First-principles data

Ga2Al2P3Sb in #156 / r2SCAN meta-GGA / a-axis lattice constant 3.970 Å / c-axis length 13.13 Å / ρ 3.783 g/cm3 / mean nearest-neighbor separation 2.401 Å
AgGaP2Se5S in #1 / r2SCAN+D3(BJ) (remark: without LO-TO splitting) / highest phonon wavenumber at q = 0 (without LO–TO splitting) 531 cm⁻¹
magnesium vanadium oxide (Mg2V2O7) in #2, -3% biaxial strain in the (010) plane / PET-MAD-S 1.6 (machine-learned potential) / total energy per atom referenced to zero strain 12.04 meV per atom / average in-plane stress (tensile positive) -5.329 GPa
zinc scandium aluminum sulfide (Zn3ScAlS6) in #160 / PET-OMAD-S+D3(BJ) (machine-learned potential) / shear modulus (VRH average) 24.57 GPa / VRH-averaged elastic modulus E 66.55 GPa / C11 106.5 GPa / C12 53.69 GPa / C13 62.04 GPa / C33 119.2 GPa
CdHg3TeSSe2 in #38 / DFT (PBEsol) / average volume per atom 29.2 Å3/atom
SrCuSeF in #129, -1% uniaxial strain along [110] / PET-OMAD-S (machine-learned potential) / minimum optical phonon frequency ω_min at the Γ point (imaginary modes negative) 50.98 cm⁻¹
magnesium cadmium mercury telluride (MgCdHg2Te4) in #111 / DFT-LDA / ΔHf -0.32 eV per atom
magnesium zinc sulfide (MgZn3S4) in #12 / DFT (PBEsol) / calculated minimum direct band gap 0.616 eV; vs observed: Zn0.75Mg0.25S (alloy, P63mc): band gap 3.95 eV (film, 300 K, optical transmission)
BaCO3 in #160, +0.5% biaxial strain in the (0001) plane / HSEsol / average volume per atom 14.6 Å3/atom; vs observed: unstrained BaCO3 (Pnma): volume 15.22 Å³/atom (diffraction)
Mn-Fe-In compound MnFe2In3 in #123 / DFT (PBEsol) / average volume per atom 16.0 Å3/atom
Cs2LiInCl6 in P-3m1 / PET-OMat-S (machine-learned potential) / ΔHf -1.84 eV per atom
sodium copper sulfide (NaCuS) in #194 / r2SCAN meta-GGA / a-axis lattice constant 3.898 Å / c-axis length 8.040 Å / ρ 3.722 g/cm3 / mean nearest-neighbor separation 2.506 Å
AcBr2I in #63 / r2SCAN meta-GGA / average volume per atom 34.9 Å3/atom
yttrium niobium oxide (YNbO4) in #141 / DFT (PBEsol) / C13 85.15 GPa / C33 269.2 GPa / C44 30.62 GPa / νH 0.358 / longitudinal wave velocity of the polycrystalline aggregate 6.370 km s⁻¹ / S-wave velocity of the polycrystalline material 2.999 km s⁻¹
Janus SnSSe, +3% uniaxial strain along [11-20], other dimensions held / HSE06+D3(BJ) / calculated minimum direct band gap 2.013 eV
CdGeP2 chalcopyrite / r2SCAN meta-GGA / ρ 4.563 g/cm3 / mean nearest-neighbor separation 2.393 Å / a-axis lattice constant 5.761 Å / c-axis length 10.83 Å / average nearest-neighbor distance around Cd (CN = 4) 2.566 Å; vs observed: density 4.48 g/cm³ (chalcopyrite), a = 5.741, c = 10.775 Å